Crystal & Space group & Case & Theory & Remark & Result & experiment \\
\hline
CdZn3S2Se2 & P3m1 & -2.4% biaxial strain in the (0001) plane & PBE & - & calculated minimum vertical band gap 0.593 eV & - \\
HfZr$_2$TiO$_8$ & C222, #21 & ordered C222 structure with 50% unlike-atom pairs & r2SCAN & - & energy relative to the C222 ordering with 100% unlike pairs 0.604 meV atom⁻¹ & - \\
SrCaSbI & Pmmm, #47 & - & PBEsol & - & lowest zone-center optical phonon frequency (negative if imaginary) 40.99 cm⁻¹ & - \\
CrCdSTe & P3m1, #156 & - & PBEsol & - & average volume per atom 21 Å³/atom & - \\
GeTiO$_4$ & Cmmm, #65 & - & SevenNet-l3i5+D3(BJ) (machine-learned potential) & - & average volume per atom 10 Å³/atom & - \\
CaMg$_2$As$_2$ & P$\bar{3}$m1, #164 & +1.6% biaxial strain parallel to (0001) & r2SCAN & - & strain energy E$_s$ 4.749 meV atom⁻¹; average in-plane stress (tensile positive) 2.024 GPa & - \\
Ti$_4$Al$_2$CN & P$\bar{3}$m1, #164 & fixed Zr$_4$Al$_2$CN cell & LDA & - & near-Fermi-level density of states (DOS, window half-width ≈ 0.2 eV) 0.465 states/eV per atom & - \\
SbTaBi$_2$I$_2$ & P$\bar{6}$m2, #187 & - & PBE+D3(BJ) & - & near-Fermi-level density of states (DOS, window half-width ≈ 0.2 eV) 0.692 states/eV per atom & - \\
ZrTiO4 & P-4m2 & at 3 GPa & PET-MAD-S 1.6 (machine-learned potential) & without LO-TO splitting & ω$_{max}$(Γ) 695 cm⁻¹ & ZrTiO4 (zirconium titanate, Zr/Ti disordered, Pbcn) at ambient pressure: highest zone-centre phonon = 790 cm⁻¹ (powder, Raman spectroscopy) \\
MgZn$_4$O$_5$ & Cm, #8 & -1% biaxial strain parallel to (100) & PBE & - & m$_h$* (harmonic average over directions) 0.550 m_e; strain energy E$_s$ 1.527 meV atom⁻¹; average in-plane stress (tensile positive) -1.840 GPa & - \\
Ga3As2Sb & P3m1 & - & LDA & - & formation energy -0.2 eV per atom & - \\
Hf3Ta5Si8 & Pm & - & rVV10 & doubtful: it includes the strain energy of another functional's geometry & formation energy -0.4 eV per atom & - \\
Li$_2$PNO$_2$ & Cmc2$_1$, #36 & +2% biaxial strain parallel to (010) & SevenNet-0 (machine-learned potential) & - & average volume per atom 10 Å³/atom & - \\
HfZrTe2Se2 & - & sheet & HSE06 & doubtful: the step to a band edge, which was taken from another method's bands, may not hold here & IP 5.0 eV & - \\
Ca$_2$HgSb & Fm$\bar{3}$m, #225 & - & PBEsol & - & lowest zone-center optical phonon frequency (negative if imaginary) 71.48 cm⁻¹ & - \\
CuAu-ordered InGaP$_2$ & - & under uniaxial strain of +0.75% in the [110] direction & PET-OMat-S (machine-learned potential) & - & lowest zone-center optical phonon frequency (negative if imaginary) 75.40 cm⁻¹ & - \\
ZnZrSb2 & R3m & - & PBE & - & average volume per atom 32 Å³/atom & - \\
Al$_7$N$_2$P$_3$As$_2$ & Imm2, #44 & under uniaxial strain of +2% in the [001] direction & PBEsol & doubtful: the gap is so narrow that the bands may be crossed or inverted & calculated minimum vertical band gap 0.152 eV & - \\
ScIn$_2$GaN$_4$ & P3m1, #156 & +2.4% biaxial strain parallel to (0001) & GW (G0W0 from PBEsol) & - & calculated energy gap 1.3 eV & - \\
hexagonal ReB$_2$ & - & external pressure of 6 GPa & r2SCAN & - & relative volume change -1.637 % & - \\
trigonal Te & - & under uniaxial strain of +2% in the [1$\bar{1}$00] direction & HSE06 & doubtful: the step to a band edge, which was taken from another method's bands, may not hold here & calculated energy gap 0.5 eV & unstrained Te (hexagonal, P3121): band gap = 0.33 eV \\
L12 ZrAl$_3$ & Pm$\bar{3}$m, #221 & - & SCAN & - & near-Fermi-level density of states (DOS, window half-width ≈ 0.2 eV) 0.427 states/eV per atom & - \\
TiHfO$_4$ & Cmmm, #65 & fixed SnHfO$_4$ cell & PBEsol & - & calculated energy gap 1.9 eV & TiHfO4 (orthorhombic, Pbcn): optical gap = 3.42 eV (film, annealed, indirect allowed transition, XPS Hf:Ti 0.38:0.62, optical absorption) \\
In2PAs & R3m & -1.5% biaxial strain in the (0001) plane & GFN1-xTB (tight binding) & - & average volume per atom 27 Å³/atom & - \\